Relaxed structures from a DFT study of Re on Mg's site in MgAl2O4 (Fd-3m)

They can include metastable forms and reference structures, such as a clean host or a free molecule. Learned potentials proposed many of the starting structures, and made any amorphous part.

A periodic cell (Al24Mg11O48Re, charge +1, net moment 2 μB), relaxed in HSE06 with forces of up to 0.13 eV/Å left:
84
Lattice="-8.0847 -4.0424 4.0424 -4.0424 4.0424 8.0847 -4.0424 8.0847 -4.0424" pbc="T T T"
Al -4.052 6.032 -2.037
O -5.953 6.17 -1.924
O -9.876 3.942 -0.086
O -4.141 6.199 -0.144
O -5.952 7.981 -0.119
Al -2.107 2.021 -0.003
Al -7.995 4.037 -0.001
Al -6.045 6.071 -0.012
O -3.972 1.904 0.11
O -6.129 4.158 0.109
O -7.938 5.953 0.107
Mg -7.067 0.997 1.025
Re -11.11 5.056 0.991
Mg -7.061 9.107 1.013
O -3.967 0.105 1.908
O -10.219 1.923 1.902
O -2.167 1.908 1.908
O -7.933 4.154 1.912
O -6.13 5.957 1.904
Al -2.097 -0.003 2.012
Al -4.063 2.019 2.029
Al -6.039 4.04 2.031
Al -8 6.067 2.018
O -8.199 -0.127 2.15
O -5.958 2.13 2.143
O -4.147 3.928 2.138
O -12.337 3.955 2.095
O -9.886 6.156 2.106
O -8.178 7.98 2.128
Mg -5.048 -1.02 3.043
Mg -9.08 3.04 3.022
Mg -5.032 7.075 3.037
O -10.016 -0.105 3.926
O -4.158 2.126 3.942
O -5.945 3.931 3.942
O -8.18 6.175 3.927
O -9.987 7.96 3.908
O -8.311 -1.924 3.954
Al -8.109 0.038 4.046
Al -6.066 2.024 4.044
Al -4.042 4.031 4.047
Al -8.071 8.081 4.03
Al -12.138 4.053 4.062
O -10.226 4.158 4.127
O -12.004 5.957 4.13
Al -10.084 6.06 4.067
O -7.955 10.01 4.146
O -6.19 0.091 4.157
O -7.979 1.915 4.156
O -6.16 8.188 4.154
Mg -11.135 1.018 5.046
Mg -11.112 9.089 5.032
Mg -7.077 5.042 5.054
O -7.968 0.092 5.949
O -12.017 4.159 5.947
O -10.211 5.947 5.946
O -7.976 8.191 5.938
O -6.18 1.913 5.953
O -3.917 4.151 5.978
Al -6.046 0.036 6.056
Al -8.095 2.02 6.065
Al -10.11 4.032 6.058
Al -12.112 6.067 6.061
Al -6.069 8.08 6.066
O -10.005 2.124 6.167
O -8.21 3.926 6.167
O -14.025 6.189 6.188
O -5.966 6.173 6.172
O -12.218 7.971 6.17
Mg -9.113 -1.015 7.061
Mg -5.067 3.035 7.077
Mg -9.094 7.069 7.058
O -8.208 2.122 7.97
O -10.013 3.919 7.97
O -12.214 6.166 7.973
Al -10.111 2.017 8.08
Al -8.112 4.032 8.077
Al -14.118 6.024 8.085
O -10.216 0.106 8.195
O -12.016 1.9 8.198
O -6.212 4.148 8.186
O -10.229 1.902 10.018
Al -10.084 0.001 10.073
Al -12.146 2.014 10.076

A periodic cell (Al24Mg11O48Re, charge +1), relaxed in HSE06:
84
Lattice="-8.0847 -4.0424 4.0424 -4.0424 4.0424 8.0847 -4.0424 8.0847 -4.0424" pbc="T T T"
Al -4.046 6.025 -2.019
O -5.952 6.174 -1.914
O -9.97 3.909 -0.129
O -4.147 6.173 -0.115
O -5.951 7.973 -0.115
Al -2.062 2.026 -0.009
Al -8.041 4.035 -0.007
Al -6.058 6.065 -0.005
O -3.94 1.907 0.109
O -6.162 4.155 0.108
O -7.979 5.949 0.111
Mg -7.07 1.01 1.006
Re -11.117 5.051 1
Mg -7.073 9.093 1.007
O -3.938 0.114 1.903
O -10.218 1.913 1.903
O -2.124 1.907 1.902
O -7.977 4.155 1.904
O -6.161 5.951 1.905
Al -2.059 -0.005 2.022
Al -4.046 2.025 2.02
Al -6.054 4.038 2.021
Al -8.042 6.066 2.024
O -8.192 -0.111 2.127
O -5.956 2.129 2.132
O -12.257 3.914 2.147
O -4.147 3.93 2.128
O -9.974 6.189 2.146
O -8.195 7.972 2.131
Mg -5.047 -1.002 3.019
Mg -9.089 3.025 3.037
Mg -5.047 7.069 3.029
O -8.219 -1.891 3.912
O -9.994 -0.11 3.925
O -4.149 2.133 3.931
O -5.949 3.934 3.93
O -8.198 6.171 3.927
O -9.996 7.972 3.929
Al -8.086 0.037 4.033
Al -6.056 2.027 4.036
Al -4.044 4.041 4.033
Al -8.086 8.076 4.038
Al -12.129 4.036 4.077
O -10.218 4.157 4.144
O -12.015 5.947 4.146
Al -10.103 6.065 4.076
O -6.174 8.184 4.15
O -6.175 0.102 4.157
O -7.968 1.914 4.15
O -7.971 9.997 4.156
Mg -7.072 5.051 5.05
Mg -11.117 9.094 5.05
Mg -11.114 1.01 5.052
O -7.971 0.103 5.943
O -6.175 1.912 5.948
O -7.972 8.184 5.949
O -12.014 4.152 5.958
O -3.928 4.157 5.959
O -10.219 5.953 5.957
Al -6.06 0.034 6.065
Al -8.086 2.027 6.061
Al -10.101 4.039 6.067
Al -12.127 6.062 6.067
Al -6.06 8.077 6.062
O -9.991 2.133 6.168
O -8.194 3.933 6.171
O -14.037 6.171 6.172
O -5.948 6.172 6.171
O -12.237 7.97 6.172
Mg -9.1 -1.003 7.076
Mg -5.058 3.024 7.063
Mg -9.095 7.07 7.075
O -8.192 2.128 7.968
O -9.996 3.927 7.974
O -12.239 6.173 7.972
Al -10.1 2.023 8.076
Al -8.088 4.039 8.078
Al -14.143 6.023 8.078
O -10.217 0.111 8.189
O -12.011 1.91 8.189
O -6.165 4.156 8.195
O -10.217 1.902 10.002
Al -10.102 -0.007 10.067
Al -12.128 2.025 10.066

A periodic cell (Al24Mg11O48Re, charge +2, net moment 3 μB), relaxed in HSE06:
84
Lattice="-8.0847 -4.0424 4.0424 -4.0424 4.0424 8.0847 -4.0424 8.0847 -4.0424" pbc="T T T"
Al -4.035 5.948 -2.025
O -5.935 6.168 -1.924
O -5.912 7.976 -0.153
O -4.135 6.174 -0.132
Al -2.075 2.032 0.018
O -10.069 3.832 -0.031
Al -8.02 4.025 0.005
Al -6.046 6.057 -0.02
O -3.932 1.911 0.127
O -6.159 4.155 0.105
O -7.985 5.945 0.099
Mg -7.068 1.016 1.025
Re -11.115 5.047 1.007
Mg -7.065 9.089 0.988
O -3.937 0.119 1.913
O -10.209 1.856 1.913
O -2.099 1.893 1.91
O -7.993 4.177 1.893
O -6.155 5.962 1.883
Al -2.08 -0.018 2.01
Al -4.044 2.034 2.032
Al -6.042 4.05 2.02
Al -8.02 6.079 1.998
O -10.076 6.266 2.044
O -8.177 -0.126 2.15
O -5.952 2.156 2.131
O -12.154 3.832 2.051
O -4.135 3.939 2.124
O -8.205 7.962 2.112
Mg -5.061 -0.983 3.032
Mg -9.101 3.034 3.021
Mg -5.029 7.051 3.023
O -9.972 -0.126 3.944
O -4.142 2.15 3.933
O -5.939 3.968 3.923
O -8.238 6.15 3.884
O -10.01 7.962 3.916
O -8.106 -1.819 4.016
Al -8.075 0.109 4.047
Al -6.054 2.066 4.036
Al -4.035 4.05 4.028
Al -8.093 8.051 4.029
O -6.169 0.163 4.15
Al -12.117 4.025 4.102
O -10.229 4.177 4.128
O -12.022 5.945 4.136
Al -10.124 6.079 4.102
O -7.969 1.966 4.152
O -6.173 8.125 4.155
O -7.971 9.94 4.15
Mg -11.096 1.016 5.053
Mg -7.07 5.07 5.052
Mg -11.134 9.089 5.056
O -6.172 1.964 5.949
O -7.966 8.125 5.949
O -7.971 0.162 5.952
O -12.016 4.155 5.963
O -3.913 4.168 5.978
O -10.238 5.962 5.967
Al -6.066 0.109 6.055
Al -8.086 2.066 6.068
Al -10.101 4.05 6.08
Al -12.142 6.057 6.075
Al -6.046 8.05 6.075
O -9.991 2.156 6.169
O -8.199 3.968 6.182
O -5.903 6.147 6.219
O -14.046 6.168 6.186
O -12.275 7.976 6.209
Mg -9.09 -0.983 7.06
Mg -5.039 3.026 7.082
Mg -9.099 7.051 7.092
O -8.189 2.15 7.98
O -9.997 3.939 7.986
O -12.253 6.174 7.986
Al -10.089 2.034 8.077
Al -8.093 4.05 8.087
Al -14.147 5.948 8.087
O -10.208 0.119 8.184
O -11.995 1.911 8.189
O -6.144 4.168 8.208
Al -10.112 -0.018 10.04
O -10.212 1.893 10.023
Al -12.104 2.032 10.047

A periodic cell (Al24Mg11O48Re, charge +5), relaxed in DD-RSH-CAM with forces of up to 0.27 eV/Å left:
84
Lattice="-8.0847 -4.0424 4.0424 -4.0424 4.0424 8.0847 -4.0424 8.0847 -4.0424" pbc="T T T"
Al -4.027 5.864 -1.988
Al -6.111 7.987 -2.016
O -5.901 6.16 -1.904
O -5.88 7.999 -0.152
Al -2.06 1.992 -0.083
O -4.12 6.186 -0.107
Al -7.928 4.076 0.011
Al -6.008 6.069 -0.003
O -10.518 4.155 0.148
O -6.129 4.169 0.12
O -7.96 5.963 0.109
O -3.842 1.912 0.228
Mg -7.152 1.021 0.986
Mg -7.1 9.094 0.99
Re -11.506 5.153 1.122
O -10.239 1.828 1.905
O -8.012 4.22 1.871
O -6.132 5.966 1.883
O -3.859 0.189 1.955
Al -4.284 2.008 2.026
Al -6.055 4.068 2.023
O -10.367 6.059 2.005
Al -7.936 6.077 1.997
O -8.206 -0.146 2.129
O -6.058 2.162 2.115
O -12.06 3.811 2.13
O -4.143 3.872 2.094
O -8.296 7.907 2.086
Mg -5.075 -0.992 3.019
Mg -9.151 3.083 3.013
Mg -5.038 7.039 3.041
O -8.021 -1.945 3.815
O -4.168 2.13 3.876
O -5.941 3.967 3.884
O -8.306 6.133 3.851
O -10.063 7.913 3.876
O -9.93 -0.194 3.954
Al -8.089 0.195 3.997
Al -6.103 2.097 4.034
Al -4.039 4.035 3.976
Al -8.142 8.016 4.029
O -6.208 0.169 4.139
O -7.999 2.007 4.143
O -6.221 8.095 4.144
Al -12.121 4.028 4.25
O -10.257 4.203 4.218
O -8.003 9.909 4.173
O -12.028 5.962 4.252
Al -10.143 6.073 4.266
Mg -7.092 5.046 5.019
Mg -11.071 0.995 5.072
Mg -11.138 9.087 5.072
O -9.327 -2.359 5.743
O -7.953 0.183 5.904
O -6.187 1.997 5.92
O -3.914 4.164 5.895
Al -6.09 0.199 6.038
O -7.972 8.082 5.955
Al -8.104 2.105 6.06
Al -10.102 4.067 6.147
O -12.036 4.201 6.062
O -10.264 5.991 6.077
Al -12.191 6.094 6.148
Al -6.054 8.011 6.06
O -9.983 2.181 6.18
O -8.203 3.998 6.217
O -5.905 6.123 6.177
O -14.118 6.235 6.256
O -12.348 8.018 6.272
Mg -5.017 3.017 7.034
Mg -8.965 -0.927 7.115
Mg -9.052 7.032 7.159
O -8.179 2.152 7.979
O -9.969 3.958 8.026
O -12.383 6.282 8.042
O -10.21 0.099 8.118
O -11.978 1.891 8.127
Al -10.079 2.044 8.052
Al -8.071 4.025 8.091
Al -14.212 5.871 8.099
O -6.119 4.134 8.212
Al -10.141 0.007 9.926
Al -12.1 2.019 9.929
O -10.213 1.888 9.952

A periodic cell (Al24Mg11O48Re, charge +4, net moment 1 μB), relaxed in DD-RSH-CAM:
84
Lattice="-8.0847 -4.0424 4.0424 -4.0424 4.0424 8.0847 -4.0424 8.0847 -4.0424" pbc="T T T"
Al -4.033 5.899 -1.993
Al -6.065 7.995 -2.018
O -5.923 6.152 -1.891
Al -2.016 1.998 -0.084
O -4.134 6.175 -0.093
O -5.891 7.994 -0.135
Al -7.957 4.076 0.019
Al -6.019 6.068 0.003
O -10.497 4.089 0.079
O -6.141 4.164 0.128
O -7.964 5.961 0.118
O -3.827 1.92 0.225
Mg -7.152 1.022 0.978
Mg -7.096 9.097 0.999
Re -11.485 5.181 1.147
O -10.243 1.834 1.917
O -8.005 4.21 1.885
O -6.142 5.964 1.896
O -3.84 0.19 1.955
Al -4.27 2.005 2.023
Al -6.06 4.065 2.026
O -10.269 6.049 1.989
Al -7.957 6.072 2.003
O -8.21 -0.131 2.117
O -6.048 2.153 2.112
O -12.107 3.765 2.118
O -4.14 3.873 2.101
O -8.289 7.91 2.089
Mg -5.063 -0.994 3.018
Mg -9.15 3.07 3.013
Mg -5.048 7.06 3.047
O -8.068 -1.953 3.768
O -9.939 -0.176 3.946
O -4.165 2.125 3.876
O -5.946 3.956 3.885
O -8.296 6.139 3.861
O -10.064 7.909 3.876
Al -8.089 0.152 3.99
Al -6.102 2.083 4.033
Al -4.035 4.037 3.988
Al -8.132 8.032 4.032
O -6.201 0.159 4.137
O -7.996 1.984 4.144
O -6.223 8.139 4.139
Al -12.122 4.02 4.214
O -10.25 4.196 4.213
O -12.02 5.957 4.239
O -8.03 9.904 4.168
Al -10.138 6.07 4.255
Mg -7.089 5.046 5.02
Mg -11.075 0.994 5.069
Mg -11.139 9.082 5.075
O -9.328 -2.349 5.751
O -7.949 0.163 5.907
O -6.184 1.985 5.922
O -3.938 4.164 5.876
Al -6.086 0.179 6.039
O -12.032 4.198 6.046
Al -6.06 8.031 6.049
O -7.98 8.101 5.955
Al -8.101 2.092 6.057
Al -10.103 4.062 6.141
O -10.259 5.988 6.07
Al -12.198 6.093 6.144
O -9.981 2.172 6.183
O -8.201 3.988 6.209
O -5.926 6.143 6.159
O -14.117 6.236 6.25
O -12.343 8.018 6.273
Mg -5.015 3.026 7.04
Mg -8.981 -0.93 7.125
Mg -9.049 7.04 7.158
O -8.175 2.149 7.975
O -9.96 3.962 8.021
O -12.376 6.282 8.039
O -11.983 1.902 8.132
Al -10.078 2.038 8.063
Al -8.052 4.028 8.09
Al -14.239 5.963 8.116
O -10.209 0.103 8.151
O -6.131 4.133 8.202
O -10.21 1.906 9.948
Al -10.164 0.026 10.005
Al -12.103 2.022 9.953

A periodic cell (Al24Mg11O48Re, charge +3, net moment 2 μB), relaxed in DD-RSH-CAM:
84
Lattice="-8.0847 -4.0424 4.0424 -4.0424 4.0424 8.0847 -4.0424 8.0847 -4.0424" pbc="T T T"
Al -4.033 5.942 -2.025
O -5.904 6.203 -1.933
O -4.123 6.213 -0.159
O -5.907 7.989 -0.154
Al -2.12 2.008 0.003
O -10.063 3.991 -0.034
Al -7.978 4.052 -0.001
Al -6.032 6.077 -0.022
O -3.949 1.895 0.122
O -6.142 4.175 0.1
O -7.962 5.955 0.104
Mg -7.08 1.009 1.021
Re -11.118 5.056 1.005
Mg -7.074 9.096 1.001
O -3.947 0.117 1.901
O -10.22 1.884 1.903
O -2.12 1.89 1.893
O -7.971 4.18 1.885
O -6.138 5.96 1.879
Al -2.118 0 2.012
Al -4.06 2.027 2.025
Al -6.033 4.041 2.018
Al -7.976 6.065 2.005
O -5.957 2.145 2.131
O -4.145 3.923 2.118
O -12.157 3.992 2.06
O -10.063 6.109 2.057
O -8.229 7.935 2.113
O -8.182 -0.157 2.167
Mg -5.055 -0.993 3.012
Mg -9.084 3.041 3.039
Mg -5.031 7.053 3.028
O -9.956 -0.158 3.94
O -4.156 2.135 3.923
O -5.94 3.947 3.914
O -8.237 6.151 3.886
O -10.01 7.935 3.893
O -8.128 -1.978 3.994
Al -8.081 0.107 4.042
Al -6.056 2.051 4.027
Al -4.044 4.033 4.014
Al -8.095 8.045 4.028
Al -12.123 4.052 4.144
Al -10.117 6.065 4.148
O -6.189 0.112 4.161
O -7.967 1.939 4.155
O -10.237 4.18 4.151
O -12.018 5.955 4.161
O -6.178 8.14 4.16
O -7.962 9.967 4.161
Mg -11.102 1.009 5.043
Mg -7.073 5.048 5.05
Mg -11.121 9.096 5.049
O -7.961 0.111 5.933
O -6.185 1.936 5.938
O -7.963 8.139 5.944
O -12.022 4.175 5.981
O -3.913 4.159 5.958
O -10.244 5.96 5.985
Al -6.07 0.106 6.053
Al -8.095 2.051 6.066
Al -10.104 4.041 6.09
Al -12.145 6.077 6.091
Al -6.047 8.04 6.075
O -9.992 2.145 6.166
O -8.208 3.947 6.182
O -5.909 6.143 6.213
O -14.055 6.203 6.218
O -12.277 7.989 6.216
Mg -9.11 -0.993 7.067
Mg -5.062 3.023 7.06
Mg -9.094 7.052 7.092
O -8.199 2.135 7.967
O -10.004 3.923 7.978
O -12.282 6.213 8
Al -10.097 2.027 8.062
Al -8.108 4.033 8.078
Al -14.148 5.943 8.09
O -10.222 0.117 8.175
O -12.001 1.895 8.174
O -6.164 4.159 8.209
Al -10.111 0 10.004
O -10.229 1.89 10.003
Al -12.119 2.008 10.002

A periodic cell (Al24Mg11O48Re, charge +2, net moment 1 μB), relaxed in DD-RSH-CAM with forces of up to 0.12 eV/Å left:
84
Lattice="-8.0847 -4.0424 4.0424 -4.0424 4.0424 8.0847 -4.0424 8.0847 -4.0424" pbc="T T T"
Al -4.034 6.003 -2.028
O -5.923 6.199 -1.922
O -10.011 3.963 -0.071
O -4.135 6.208 -0.144
O -5.925 7.985 -0.136
Al -2.098 2.017 -0.004
Al -8.008 4.05 -0.001
Al -6.04 6.076 -0.013
O -3.943 1.901 0.117
O -6.151 4.171 0.108
O -7.963 5.955 0.113
Mg -7.075 1.009 1.017
Re -11.112 5.09 1.004
Mg -7.067 9.1 1.011
O -3.935 0.12 1.9
O -10.216 1.906 1.905
O -2.122 1.9 1.896
O -7.964 4.172 1.898
O -6.145 5.957 1.893
Al -2.082 0.004 2.016
Al -4.051 2.027 2.024
Al -6.039 4.04 2.022
Al -7.998 6.067 2.02
O -5.951 2.139 2.135
O -4.146 3.925 2.128
O -12.205 3.965 2.095
O -9.997 6.134 2.111
O -8.207 7.951 2.126
O -8.19 -0.14 2.156
Mg -5.041 -0.995 3.014
Mg -9.078 3.034 3.042
Mg -5.035 7.069 3.031
O -8.187 -1.95 3.948
O -9.974 -0.137 3.933
O -4.153 2.133 3.927
O -5.941 3.936 3.923
O -8.208 6.168 3.909
O -9.994 7.948 3.906
Al -8.086 0.066 4.042
Al -6.055 2.034 4.033
Al -4.042 4.036 4.029
Al -8.082 8.069 4.036
Al -12.124 4.055 4.102
Al -10.099 6.063 4.115
O -6.184 0.097 4.162
O -7.964 1.919 4.16
O -10.224 4.172 4.15
O -12.008 5.956 4.153
O -6.172 8.175 4.159
O -7.96 9.99 4.158
Mg -11.111 1.014 5.045
Mg -11.111 9.096 5.049
Mg -7.07 5.048 5.052
O -7.959 0.096 5.939
O -6.181 1.917 5.942
O -7.965 8.176 5.945
O -12.015 4.171 5.964
O -3.918 4.161 5.96
O -10.226 5.955 5.97
Al -6.058 0.065 6.059
Al -8.09 2.034 6.068
Al -10.102 4.039 6.078
Al -12.13 6.075 6.079
Al -6.055 8.067 6.069
O -9.989 2.138 6.171
O -8.202 3.935 6.179
O -14.039 6.202 6.204
O -5.933 6.165 6.194
O -12.252 7.984 6.199
Mg -9.111 -0.994 7.08
Mg -5.062 3.024 7.062
Mg -9.091 7.068 7.082
O -8.197 2.133 7.969
O -9.998 3.924 7.974
O -12.255 6.203 7.987
Al -10.1 2.026 8.074
Al -8.098 4.036 8.078
Al -14.141 6.002 8.092
O -10.221 0.12 8.193
O -12.006 1.9 8.185
O -6.169 4.161 8.201
Al -10.102 0.007 10.048
O -10.227 1.9 10.006
Al -12.129 2.014 10.035

A periodic cell (Al24Mg11O48Re, charge +1), relaxed in DD-RSH-CAM:
84
Lattice="-8.0847 -4.0424 4.0424 -4.0424 4.0424 8.0847 -4.0424 8.0847 -4.0424" pbc="T T T"
Al -4.045 6.024 -2.019
O -5.947 6.177 -1.909
O -9.974 3.911 -0.132
O -4.153 6.178 -0.119
O -5.947 7.969 -0.118
Al -2.057 2.024 -0.008
Al -8.045 4.037 -0.007
Al -6.056 6.064 -0.005
O -3.931 1.904 0.113
O -6.169 4.157 0.111
O -7.973 5.945 0.113
Mg -7.07 1.009 1.007
Re -11.118 5.052 1.005
Mg -7.074 9.094 1.007
O -3.929 0.116 1.901
O -10.222 1.91 1.901
O -2.126 1.902 1.899
O -7.975 4.16 1.9
O -6.169 5.948 1.902
Al -2.055 -0.005 2.021
Al -4.047 2.024 2.02
Al -6.055 4.038 2.021
Al -8.046 6.065 2.022
O -8.198 -0.115 2.132
O -5.951 2.135 2.134
O -12.254 3.911 2.149
O -4.153 3.924 2.131
O -9.975 6.191 2.147
O -8.198 7.968 2.133
Mg -5.045 -1.002 3.019
Mg -9.085 3.025 3.038
Mg -5.048 7.069 3.029
O -8.214 -1.892 3.909
O -9.991 -0.115 3.925
O -4.155 2.134 3.925
O -5.946 3.93 3.924
O -8.2 6.174 3.923
O -9.99 7.968 3.924
Al -8.088 0.035 4.034
Al -6.059 2.026 4.035
Al -4.044 4.039 4.033
Al -8.085 8.077 4.037
Al -12.129 4.037 4.077
O -10.223 4.16 4.148
O -12.009 5.946 4.149
Al -10.101 6.066 4.077
O -6.181 0.106 4.157
O -7.966 1.909 4.157
O -6.177 8.189 4.155
O -7.965 9.995 4.157
Mg -7.073 5.05 5.05
Mg -11.116 9.094 5.049
Mg -11.116 1.009 5.053
O -7.965 0.106 5.942
O -6.18 1.908 5.943
O -7.968 8.189 5.945
O -12.012 4.157 5.953
O -3.923 4.159 5.954
O -10.221 5.948 5.953
Al -6.059 0.034 6.063
Al -8.087 2.026 6.064
Al -10.102 4.038 6.068
Al -12.127 6.064 6.066
Al -6.059 8.077 6.063
O -9.989 2.135 6.172
O -8.198 3.93 6.176
O -14.032 6.177 6.176
O -5.947 6.174 6.176
O -12.24 7.969 6.175
Mg -9.103 -1.002 7.077
Mg -5.061 3.023 7.062
Mg -9.093 7.069 7.075
O -8.197 2.133 7.968
O -9.991 3.924 7.97
O -12.241 6.178 7.969
Al -10.102 2.024 8.076
Al -8.089 4.038 8.078
Al -14.142 6.025 8.078
O -10.221 0.116 8.193
O -12.01 1.905 8.192
O -6.169 4.159 8.199
O -10.223 1.902 9.996
Al -10.101 -0.005 10.067
Al -12.13 2.024 10.065

A periodic cell (Al24Mg11O48Re, net moment 5 μB), relaxed in DD-RSH-CAM:
84
Lattice="-8.0847 -4.0424 4.0424 -4.0424 4.0424 8.0847 -4.0424 8.0847 -4.0424" pbc="T T T"
Al -4.065 6.025 -2.01
O -5.983 6.15 -1.894
O -9.917 3.847 -0.203
O -4.179 6.149 -0.092
O -5.981 7.95 -0.093
Al -2.065 2.031 -0.019
Al -8.056 4.02 -0.019
Al -6.077 6.051 0.004
O -3.948 1.9 0.111
O -6.177 4.142 0.116
O -7.977 5.934 0.12
Mg -7.066 1.006 1
Re -11.127 5.047 1.01
Mg -7.085 9.096 1.002
O -3.954 0.102 1.909
O -10.234 1.905 1.895
O -2.153 1.896 1.9
O -7.971 4.152 1.902
O -6.178 5.939 1.912
Al -2.071 -0.023 2.036
Al -4.055 2.014 2.021
Al -6.069 4.032 2.022
Al -8.056 6.072 2.033
O -8.215 -0.094 2.105
O -5.955 2.13 2.132
O -4.164 3.919 2.133
O -8.183 7.991 2.144
O -12.332 3.842 2.213
O -9.918 6.255 2.208
Mg -5.078 -1.034 3.046
Mg -9.118 3.041 3.01
Mg -5.06 7.071 3.027
O -8.283 -1.83 3.841
O -10.022 -0.095 3.913
O -4.165 2.132 3.922
O -5.953 3.923 3.924
O -8.183 6.186 3.945
O -9.984 7.99 3.944
Al -8.106 0.038 4.021
Al -6.069 2.024 4.038
Al -4.046 4.033 4.031
Al -8.086 8.089 4.042
O -7.98 1.921 4.148
Al -12.148 4.019 4.074
Al -10.094 6.072 4.071
O -6.181 8.194 4.148
O -6.188 0.122 4.155
O -10.227 4.152 4.157
O -12.008 5.934 4.151
O -7.971 9.991 4.158
Mg -7.08 5.039 5.047
Mg -11.127 9.096 5.042
Mg -11.127 1.005 5.062
O -7.972 0.122 5.94
O -6.178 1.922 5.949
O -3.927 4.155 5.932
O -7.98 8.193 5.948
O -12.013 4.142 5.951
O -10.216 5.938 5.95
Al -6.052 0.038 6.075
Al -8.09 2.024 6.058
Al -10.106 4.032 6.059
Al -12.124 6.052 6.052
O -14.023 6.151 6.146
O -5.977 6.185 6.15
O -12.222 7.951 6.147
Al -6.075 8.089 6.052
O -9.995 2.13 6.172
O -8.204 3.923 6.174
Mg -9.081 -1.035 7.05
Mg -5.042 3.048 7.085
Mg -9.101 7.071 7.069
O -12.221 6.15 7.95
O -8.205 2.132 7.962
O -9.995 3.919 7.963
Al -10.106 2.014 8.072
Al -8.097 4.032 8.081
Al -14.139 6.028 8.063
O -10.218 0.102 8.173
O -12.016 1.9 8.179
O -6.195 4.154 8.2
O -10.227 1.896 9.974
Al -10.092 -0.022 10.058
Al -12.146 2.031 10.062

A periodic cell (Al24Mg11O48Re, charge -1, net moment 4 μB), relaxed in DD-RSH-CAM with forces of up to 0.14 eV/Å left:
84
Lattice="-8.0847 -4.0424 4.0424 -4.0424 4.0424 8.0847 -4.0424 8.0847 -4.0424" pbc="T T T"
Al -4.058 5.998 -1.983
O -5.987 6.116 -1.867
O -10.006 3.881 -0.182
O -4.177 6.12 -0.08
O -5.994 7.914 -0.077
Al -8.137 4.038 -0.01
Al -6.107 6.026 0.018
O -3.951 1.877 0.133
Al -1.994 1.886 0.125
O -6.22 4.133 0.115
O -8.021 5.932 0.118
Re -11.602 5.157 0.897
Mg -7.059 1.047 0.962
Mg -7.122 9.094 0.982
O -10.238 1.879 1.936
O -8.003 4.155 1.903
O -6.216 5.938 1.908
Al -10.061 -0.029 2.046
O -8.208 -0.028 2.042
O -4.065 0.054 1.953
O -2.295 1.824 2.027
Al -4.119 1.987 2.047
Al -6.093 4.048 2.017
Al -8.128 6.061 2.024
Al -2.158 -0.075 2.079
O -5.984 2.164 2.138
O -4.187 3.929 2.103
O -12.308 3.82 2.226
O -9.992 6.246 2.175
O -8.183 7.985 2.174
Mg -9.126 3.052 3.016
Mg -5.079 7.068 3.013
Mg -5.278 -1.092 3.103
O -7.334 -1.57 3.584
O -4.179 2.188 3.943
O -5.953 3.977 3.922
O -9.868 -0.204 3.976
Al -7.966 0.086 4.002
Al -4.024 4.047 3.998
Al -10.127 6.072 4.036
O -8.202 6.169 3.956
O -9.986 7.992 3.967
O -7.956 1.961 4.148
Al -6.04 2.108 4.09
Al -12.156 4.007 4.079
O -12.034 5.928 4.149
Al -8.084 8.067 4.064
O -6.047 0.31 4.226
O -10.246 4.154 4.153
O -6.188 8.171 4.174
O -7.981 9.967 4.193
Mg -11.085 0.947 5.032
Mg -11.164 9.108 5.04
Mg -7.046 5.077 5.098
O -7.922 0.154 5.929
O -12.03 4.142 5.948
O -3.887 4.169 5.902
O -10.242 5.942 5.945
O -6.168 2.007 6.004
Al -8.061 2.054 6.049
Al -10.111 4.041 6.04
Al -12.148 6.051 6.047
O -7.943 8.144 5.996
Al -6.033 0.068 6.091
O -9.989 2.133 6.118
O -14.047 6.136 6.147
O -12.244 7.934 6.146
O -8.219 3.952 6.164
O -5.828 6.128 6.256
Mg -9.072 -1.075 6.965
Mg -5.02 3.119 7.139
Mg -9.118 7.048 7.091
O -8.22 2.112 7.907
O -10.021 3.919 7.926
Al -10.082 1.966 7.987
O -12.264 6.167 7.952
O -10.219 0.055 8.084
O -12 1.905 8.136
Al -8.159 4.007 8.108
Al -14.167 6.053 8.081
O -6.334 4.024 8.271
O -10.097 1.832 9.785
Al -10.089 -0.034 10.029
Al -12.012 2.055 10.013
